Computed values

## Ti₂Al [P6₃/mmc], neutral titanium vacancy (V_Ti) (11-fold site), 36-atom cell
DFT-LDA results
average DOS within approximately ±0.4 eV of the Fermi level: 1.176 states/eV per atom

## Rh₃Zn [R-3m], gold substitutional on zinc (Au_Zn) (site 2 of 2), 1 in 9
vdW-DF2 results
average DOS within approximately ±0.4 eV of the Fermi level: 1.199 states/eV per atom

## Ti₃CoS₆ [R-3]
DFT-LDA results
average DOS within approximately ±0.4 eV of the Fermi level: 0.516 states/eV per atom

## Zr₂FeSi₂ [C2/m]
r2SCAN meta-GGA results
average DOS within approximately ±0.4 eV of the Fermi level: 0.551 states/eV per atom

## Pt₃Pd₄Au [C2/m], neutral palladium vacancy (V_Pd) (next to 3 Au, 4 Pd and 5 Pt), 32-atom cell
TM results
average DOS within approximately ±0.4 eV of the Fermi level: 1.457 states/eV per atom

## double perovskite Ba₂LuIrO₆
r2SCAN meta-GGA results
average DOS within approximately ±0.4 eV of the Fermi level: 0.297 states/eV per atom
spin polarization near the Fermi level: -90.06 %
largest local magnetic moment (spin contribution): 0.961 Bohr magnetons

## Pt₄S₃Se₃Te₂ [P1], arsenic substitutional on tellurium (As_Te) (site 1 of 2), 1 in 4
r2SCAN+D3(BJ) results
average DOS within approximately ±0.4 eV of the Fermi level: 0.269 states/eV per atom

## ScFeSi [P4/nmm], osmium substitutional on iron (Os_Fe), 1 in 8
DFT-LDA results
average DOS within approximately ±0.4 eV of the Fermi level: 0.790 states/eV per atom

## Ba₂CuZn [P6₃/mmc], iron substitutional on copper (Fe_Cu), 1 in 8
HSE06 hybrid DFT results
average DOS within approximately ±0.4 eV of the Fermi level: 0.715 states/eV per atom
largest local magnetic moment (spin contribution): 3.375 Bohr magnetons

## LaPt₃Sb [I4mm]
optPBE-vdW results
average DOS within approximately ±0.4 eV of the Fermi level: 0.521 states/eV per atom

## ZrPdGe [P2₁/m], neutral palladium-on-zirconium antisite defect (Pd_Zr) (next to 5 Ge, 6 Pd and 4 Zr), 36-atom cell
HSEsol results
average DOS within approximately ±0.4 eV of the Fermi level: 0.276 states/eV per atom

## TaW₃S₄Se₄ [Pmm2], arsenic substitutional on selenium (As_Se) (next to 3 W), 1 in 8
MS1 results
average DOS within approximately ±0.4 eV of the Fermi level: 0.411 states/eV per atom

## CuCr₂O₄ [Fd-3m]
r2SCAN+rVV10 results
average DOS within approximately ±0.4 eV of the Fermi level: 0.475 states/eV per atom
spin polarization near the Fermi level: 99.77 %
largest local magnetic moment (spin contribution): 2.459 Bohr magnetons
measured: CuCr2O4 (Fddd): ordered moment = 2.61 μB (for Cr, 2 K, neutron powder diffraction)

## Zn4Al3 [P63/m], neutral Zn vacancy (next to 3 Al and 9 Zn), 28-atom cell
GGA-PBEsol results
average DOS within approximately ±0.4 eV of the Fermi level: 0.349 states/eV per atom

## YAu₂Al₂ [I4/mmm]
r2SCAN meta-GGA results
average DOS within approximately ±0.4 eV of the Fermi level: 0.457 states/eV per atom

## RuGa₂Al₆ [P31m], neutral aluminum vacancy (V_Al) (13-fold site), 27-atom cell
GGA-PBEsol results
average DOS within approximately ±0.4 eV of the Fermi level: 0.336 states/eV per atom